Pt by GFN1-xTB (tight binding) => V/N 17.3 Å3/atom; vs measured: volume 15.08 Å³/atom (diffraction)
tetragonal ordered Hf$_{0.25}$Zr$_{0.5}$Ti$_{0.25}$N in I$\bar{4}$m2, tetragonal by PBE (remark: doubtful: it includes the strain energy of another functional's geometry) => ΔE$_{f}$ -1.71 eV per atom